First-principles data

1. Rh3Pb2Se2 (R-3m): PBE calculated E$_{gap}$ 0.00 eV
2. Ag$_3$In$_3$GaSb (Pm): PBE average DOS within approximately ±0.2 eV of the Fermi level 0.373 states/eV per atom
3. antifluorite Li$_2$Te (Fm$\bar{3}$m), +1.5% [001] uniaxial strain: PET-MAD-S 1.6 (machine-learned potential) E$_{strain}$ 0.673 meV/atom, σ (uniaxial, tension positive) 0.610 GPa
4. CoPdGa (Pnma): PBE V/N 13.5 Å3/atom
5. InGaPAs (P3m1), at 3 GPa: HSE06+D3(BJ) calculated E$_{gap}$ 0.85 eV
6. SnO$_2$ (I4/mmm): r2SCAN theoretical density 2.826 g/cc, average nearest-neighbor distance ⟨d$_{NN}$⟩ 1.917 Å, a-axis lattice constant 10.65 Å, unit-cell edge length c 6.248 Å, mean distance d$_{avg}$ of the 4 nearest atoms from the Sn site 1.919 Å [expt.: SnO2 (tetragonal, P42/mnm): density = 6.85 g/cm³ (298 K)]
7. Li$_2$NbBiO$_6$ (R$\bar{3}$), (0001) biaxial strain, ε = +1.6%: PBEsol strain component in the direction normal to (0001) -1.496 %
8. BaSrHf2O6 (P4/mmm), at 10 GPa: PET-OMat-S (machine-learned potential) V/N 13.7 Å3/atom
9. K4SnS4 (P-43m), +1.5% biaxial strain in the (001) plane, other dimensions held: RPBE electron effective mass 0.44 m₀
10. PbSi$_3$C$_4$ (Cm): PBE hole eff. mass (directional harmonic avg.) 0.618 m₀
11. InGaZnO$_4$ (R3m), (0001) biaxial strain, ε = -1.6%: PBE calculated E$_{gap}$ 1.12 eV [expt.: unstrained InGaZnO4 (phase not stated): band gap = 3.4 eV]
12. hexagonal Ge$_2$Sb$_2$Te$_5$, -1% [1$\bar{1}$00] uniaxial strain: rev-vdW-DF2 E$_{strain}$ 0.601 meV/atom, σ (uniaxial, tension positive) -0.633 GPa
13. ScYN$_2$ (P4/mmm), at the lattice parameters of ScInN$_2$: r2SCAN calculated minimum direct band gap 0.256 eV
14. BaSr$_2$Hf$_3$O$_9$ (Cmmm): PBEsol (remark: doubtful: it includes the strain energy of another functional's geometry) E$_{form}$ -3.38 eV atom⁻¹
15. HgSn$_3$S$_4$ (R$\bar{3}$m): PBE theoretical density 5.908 g/cc, average nearest-neighbor distance ⟨d$_{NN}$⟩ 2.876 Å, a-axis lattice constant 4.108 Å, mean distance d$_{avg}$ of the 6 nearest atoms from the Hg site 2.850 Å
16. W$_2$SSe$_3$ (C2/m), [010]–[100] shear strain: +3%: r2SCAN+D3(BJ) hole eff. mass (directional harmonic avg.) 0.797 m₀, E$_{strain}$ 1.050 meV/atom, tangential stress 0.545 GPa
17. HfZrN (Cmmm), +1% uniaxial strain along [010]: PET-OMat-S (machine-learned potential) V/N 15.9 Å3/atom
18. BaFeO$_3$ (Pm$\bar{3}$m), without spin polarization: PBEsol V/N 11.3 Å3/atom [expt.: BaFeO3 (R3m): volume = 13.08 Å³/atom (293 K, diffraction)]
19. 2H-AlN: PBEsol V/N 10.5 Å3/atom [expt.: volume = 10.43 Å³/atom (diffraction)]
20. Hf$_5$SnN$_6$ (C2/m), (010) biaxial strain, ε = -1.2%: vdW-DF-cx average DOS within approximately ±0.4 eV of the Fermi level 0.284 states/eV per atom
21. AuInI$_4$ (C2/m), external pressure of 3 GPa: MACE-MPA-0+D3(BJ) (machine-learned potential) V/N 30.3 Å3/atom
22. Co$_6$TiSiGe$_5$ (P6mm), +0.75% [0001] uniaxial strain: PBE average DOS within approximately ±0.4 eV of the Fermi level 0.739 states/eV per atom, spin polarization near the Fermi level -1.25 %, highest spin moment of any atom 0.221 μ_B
23. ScBi2AlO6 (R3): SevenNet-l3i5 (machine-learned potential) (remark: without LO-TO splitting) highest-frequency Γ mode without LO–TO splitting 670 1/cm
24. Ca2ZrTiO6 (P4/mmm): PBEsol E$_{form}$ -3.18 eV atom⁻¹
25. Ca$_6$N$_2$PSb (P4/mmm): PBEsol E$_{form}$ -1.14 eV atom⁻¹
26. WMoS$_2$Se$_2$ (P$\bar{6}$m2), -1% [1$\bar{1}$00] uniaxial strain: PBE+D3(BJ) (remark: doubtful) static dielectric constant ε$_0$ 13.3
27. omega-phase Ti, (11$\bar{2}$0) biaxial strain, ε = -1.6%: PBEsol average DOS within approximately ±0.2 eV of the Fermi level 0.961 states/eV per atom, E$_{strain}$ 6.503 meV/atom, average in-plane stress (σ$_{xx}$ + σ$_{yy}$)/2 (tensile > 0) -3.875 GPa
28. alpha-CsPbI3 (Pm-3m): vdW-DF-C09 (remark: doubtful: it includes the strain energy of another functional's geometry) E$_{form}$ -1.44 eV atom⁻¹ [expt.: CsPbI3 (Pnma): formation enthalpy = -538.9 kJ/mol (solution calorimetry in DMSO)]
29. Cd$_3$Ag$_2$Cu$_7$ (P$\bar{4}$m2), at the lattice parameters of Au$_3$Ag$_2$Cu$_7$: PBEsol average nearest-neighbor distance ⟨d$_{NN}$⟩ 2.633 Å, mean distance d$_{avg}$ of the 12 nearest atoms from the Cd site 2.685 Å
30. GaAlAsSb (R3m): LDA calculated minimum direct band gap 0.283 eV
31. Na2TaNbO6 (R-3): TPSS calculated E$_{gap}$ 2.31 eV
32. CuAlO2 (I-42d), +0.8% biaxial strain in the (001) plane: PBEsol V/N 10.9 Å3/atom [expt.: unstrained CuAlO2 (R-3m): volume = 10.04 Å³/atom (diffraction)]